Ag2CdSnS2Se2 (Fmm2) by r2SCAN+SOC → computed electronic band gap 0.3 eV
Bi2OSe2 (Cmc21), on the lattice of Bi2OS2 by hybrid DFT (HSE06) → computed electronic band gap 1.5 eV
Cd2Zn3Se3Te2 (R3m) by DFT (r2SCAN) → computed electronic band gap 0.5 eV
RuPdO2 (R-3m) by hybrid DFT (HSE06) → computed electronic band gap 0.0 eV
MgPdCuSi (F-43m) by HSEsol → computed electronic band gap 0.0 eV
NbNiCu2 (Pmmn) by hybrid DFT (HSE06) → computed electronic band gap 0.0 eV
Mg2Zn3SSe4 (Cm) by CAM-B3LYP → computed electronic band gap 5.5 eV
Ca2MnTeO6 (Fm-3m) by hybrid DFT (HSE06) (remark: not the ground state) → computed electronic band gap 2.0 eV
MgAg2TiS4 (I-4) by DFT (r2SCAN) → computed electronic band gap 1.6 eV
Sc2AlN3 (Immm), +1.2% uniaxial strain along [010] by AK13 → computed electronic band gap 1.2 eV
W3MoS2Se6 (P3m1) by HSE06+D3(BJ) → computed electronic band gap 1.0 eV
Zn3In (I4/mmm), on the lattice of Pd3In by HSEsol+SOC → computed electronic band gap 0.0 eV
Y2O2Te (I4/mmm), +1.6% biaxial strain in the (110) plane, other dimensions held by WC → computed electronic band gap 1.0 eV
Be4ZrTi (Immm), +1% biaxial strain in the (001) plane by hybrid DFT (HSE06) → computed electronic band gap 0.0 eV
Cu3AgIn (Cm), at 5 GPa by DFT (LDA) → computed electronic band gap 0.0 eV
NbIrIn (P-62m) by DFT (LDA) → computed electronic band gap 0.0 eV
InAl3P4 (Amm2), at 6 GPa by DSH → computed electronic band gap 2.0 eV
PtGe (P4/nmm) by TM → computed electronic band gap 0.0 eV; vs measured: PtGe (Pnma): band gap 0 eV (a metal, no gap)
CoPdNi2 (R3m), -1.2% biaxial strain in the (0001) plane by hybrid DFT (HSE06) → computed electronic band gap 0.0 eV
In3GaTeSe2S (Pm) by DFT-PBEsol (remark: doubtful: it relaxed to a cell whose proportions differ from the given one's by over 8%) → computed electronic band gap 0.3 eV
Ta3W (Immm) by HSEsol+SOC → computed electronic band gap 0.0 eV
InSnBr3 (C2/m) by DFT (r2SCAN) → computed electronic band gap 1.8 eV
Ni2AlGe (P4/mmm) by HISS → computed electronic band gap 0.0 eV
Fe7Ga (I4/mmm), +1.5% biaxial strain in the (110) plane by OFR2 → computed electronic band gap 0.0 eV
MgHgS2 (P-4m2), -3% uniaxial strain along [100] by LDA (VWN) → computed electronic band gap 0.8 eV
ScAgTe2 (R3m) by hybrid DFT (HSE06) → computed electronic band gap 1.0 eV
TiV4W (F-43m), -1% biaxial strain in the (001) plane by PBEsol+DMFT → computed electronic band gap 0.0 eV
Rb3AuSeS (R3c) by hybrid DFT (HSE06) → computed electronic band gap 3.1 eV
Si2S3O (C2), +3% biaxial strain in the (010) plane by HSE12s → computed electronic band gap 4.5 eV
diamond (C), +1.12% shear strain between [001] and [110] by GW (G₀W₀@HSE06) → computed electronic band gap 5.9 eV; vs measured: unstrained C (diamond, Fd-3m): band gap 5.48 eV (0 K)
MgBe2ZnSe2S2 (P2) by DD-RSH-CAM → computed electronic band gap 4.2 eV
ScPt2Zn3 (P6/mmm) by r2SCAN+D3(BJ) → computed electronic band gap 0.0 eV